Simulation summary

PBE gives Au(Pt) (next to 3 Fe, 1 Mo and 4 Sn) in Sn₂Pt₂FeMo [R3m] (1 in every 8 substituted) (remark: doubtful) a density of states within about 0.4 eV of the Fermi energy of 0.925 states/eV per atom and a spin polarization near the Fermi level of -22.18 %.
LDA gives Ga(Fe) (site 6 of 6) in Ni₂PdCoFe₆ [P4mm] (doped with 16.7% gallium) a density of states within about 0.4 eV of the Fermi energy of 0.954 states/eV per atom, a spin polarization near the Fermi level of -51.09 %, a net spin magnetisation per cell of 15.88 μB and a largest on-site spin moment of 2.750 μB.
LDA gives H(N) (next to 3 Ti and 3 Zr) in Ti₂Zr₂CN₃ [R3̄m] (1 in every 12 substituted) a density of states within about 0.4 eV of the Fermi energy of 0.331 states/eV per atom.
PBEsol predicts that neutral Sᵢ in Cu₄RbS₃ [P4/mmm] (32 atoms per supercell) (remark: doubtful) has a density of states within about 0.4 eV of the Fermi energy of 0.395 states/eV per atom.
WC predicts that neutral Oᵢ in HfTiCN [R3m] (28 atoms per supercell) has a density of states within about 0.4 eV of the Fermi energy of 0.245 states/eV per atom.
PBE gives rock-salt HfN a density of states within about 0.4 eV of the Fermi energy of 0.281 states/eV per atom.
PBE gives P(Ge) (site 1 of 2) in Si₃CGe₂ [P3m1] (1 in every 8 substituted) a density of states within about 0.4 eV of the Fermi energy of 0.179 states/eV per atom.
revTPSS gives In(Re) in ReMoS₂Te₂ [Imm2] (1 in every 4 substituted) a density of states within about 0.4 eV of the Fermi energy of 0.391 states/eV per atom.
PBE predicts that neutral Si(Ge) (next to 1 Si and 3 Sn) in SnSi₂Ge₃ [P3m1] (24 atoms per supercell) has a density of states within about 0.4 eV of the Fermi energy of 0.061 states/eV per atom.
PBE gives inverse Heusler CoMn₂Si [F4̄3m] (remark: doubtful) a density of states within about 0.4 eV of the Fermi energy of 0.667 states/eV per atom and a largest on-site spin moment of 2.576 μB.
LDA gives Br(S) in CrCs₂S₂ [Ibam] (doped with 25% bromine) (remark: doubtful) a density of states within about 0.4 eV of the Fermi energy of 0.325 states/eV per atom and a spin polarization near the Fermi level of 74.41 %.
LAK predicts that In(Sn) in α-SnO (doped with 6.25% indium) has a density of states within about 0.4 eV of the Fermi energy of 0.080 states/eV per atom.
PBE gives Nb₃As₃I₂Br [Cm] a density of states within about 0.4 eV of the Fermi energy of 0.575 states/eV per atom.
r2SCAN predicts that neutral Nb(Ta) in ordered Ta₀.₅Nb₀.₅N [P6̄m2] (48 atoms per supercell) has a density of states within about 0.4 eV of the Fermi energy of 0.164 states/eV per atom.
PBEsol gives Fe [Fm-3m] (remark: doubtful) a density of states within about 0.4 eV of the Fermi energy of 1.647 states/eV per atom, a shear modulus (VRH average) of 183.7 GPa, an E_Hill of 462.6 GPa, a second-order elastic constant C11 of 463.0 GPa, a second-order elastic constant C12 of 249.1 GPa and a second-order elastic constant C44 of 263.8 GPa. In experiments on Fe (Im-3m), the shear modulus is 81 GPa (298 K) and the Young's modulus is 212 GPa (polycrystal, 293 K, flexural resonance).
LDA predicts that NiRhAs [P4/nmm] has a density of states within about 0.4 eV of the Fermi energy of 0.260 states/eV per atom.
PBE gives Re₃NbS₄Te₄ [R3m] a density of states within about 0.4 eV of the Fermi energy of 0.385 states/eV per atom.
r2SCAN gives Sb₂AsPF [C2/m] a density of states within about 0.4 eV of the Fermi energy of 0.133 states/eV per atom.
PBE gives Ti₂CN [R3̄m] a density of states within about 0.4 eV of the Fermi energy of 0.309 states/eV per atom.
LAK gives IrCuAl4 [I422] a density of states within about 0.4 eV of the Fermi energy of 0.362 states/eV per atom.
PBEsol predicts that Pt2GeSi [Pmc21] has a density of states within about 0.4 eV of the Fermi energy of 0.266 states/eV per atom.
r2SCAN gives neutral Seᵢ in ordered InTe₀.₅Se₀.₅ [P4/mmm] (32 atoms per supercell) a density of states within about 0.4 eV of the Fermi energy of 0.377 states/eV per atom.
PBE+D3(BJ) gives a neutral Pt vacancy (next to 6 Se) in Pt3TeSe5 [Cm] (27-atom cell) a density of states within about 0.4 eV of the Fermi energy of 0.317 states/eV per atom.
r2SCAN predicts that neutral V(Ge) (3-fold site) in SnSi₅C₄Ge₂ [P3m1] (48 atoms per supercell) has a density of states within about 0.4 eV of the Fermi energy of 0.115 states/eV per atom.